r²SCAN predicts that neutral Ag_Al (next to 3 Ir) in IrAg2CuAl4 (#156) (relative to the pure elements, supercell of 32 atoms) has a defect formation energy of 2.00 eV.
MACE-MPA-0 (machine-learned potential) gives Zr3Ir2NiZnAl2 (#38) a formation energy per atom of -0.77 eV/atom.
optB88-vdW predicts that the (110) surface of Y2CuGa (#225) (9.9 Å thick film) (remark: doubtful) has a density of states within about 0.2 eV of the Fermi energy of 0.832 states/eV per atom.
HSE06 gives BaSrPBr (#160) a formation energy per atom of -1.75 eV/atom.
r²SCAN+SOC gives the (100) surface of ZrAuCu (I4mm) (3.4 Å film) an electron work function of 3.69 eV.
GGA-PBEsol gives monoclinic Ga2S3 (Cc) a mean atomic volume of 21.2 Å³/atom. Measurements on it find a volume of 21.34 Å³/atom (294 K, diffraction).
GGA-PBEsol gives the (010) surface of V5Mn6Si (#65) (18.0 Å thick film) (remark: doubtful) a net spin moment of 0.09 Bohr magnetons per atom.
HSE06 gives Hf2ZrPd4As4 (#121) a formation energy per atom of -0.89 eV/atom.
v2-sregTM gives the (100) surface of BaGa (#139) (14.6 Å thick film) an electron work function of 3.23 eV.
HISS+SOC gives the (110) surface of Hf4TiZn5 (#123) (6.8 Å thick film) a computed bandgap of 0.00 eV.
rVV10 gives ScHI2 (#160) a mean atomic volume of 24.1 Å³/atom.
GGA-PBEsol gives neutral B_i in AgCu4Al3 (#51) (relative to the pure elements, supercell of 32 atoms) (remark: doubtful) a defect formation energy of 2.33 eV.
HSE03 gives Ni7SiAl8 (Fd-3m) (far pair) (remark: doubtful: it includes the strain energy of another functional's geometry) an E_int of the pair (< 0 for attraction) of 0.471 eV.
HSE06@PBE predicts that SnGeSSe (#11) has a computed bandgap of 1.26 eV.
HSE06 predicts that CsK2Br3 (P-3m1) has a computed width of the largest electronic gap close to EF of 5.351 eV and a computed HOMO-LUMO gap of 5.351 eV.
PET-OMat-S (machine-learned potential) gives BeHg3S4 (I-42m) a formation energy per atom of -0.33 eV/atom.